Calculated properties

Formula & Symmetry & Case & Functional & Result & observed \\
\hline
trigonal PtRb$_{2}$C$_{2}$ & P$\bar{3}$m1 & - & HSE06 & calculated smallest direct gap 1.845 eV & - \\
orthorhombic CoLuC$_{2}$ & Amm2 & [001], [010] shear strain component = +0.75% & SCAN+rVV10 & calculated band gap 0.0 eV & unstrained CoLuC2 (Amm2): band gap 0 eV (a metal, no gap) \\
LiAg2Al3O6 & C2/m & - & r2SCAN & volume 11 Å³/atom & - \\
cubic SnCoMn$_{2}$ & F$\bar{4}$3m & -1% (111) biaxial strain & WC & calculated band gap 0.0 eV & - \\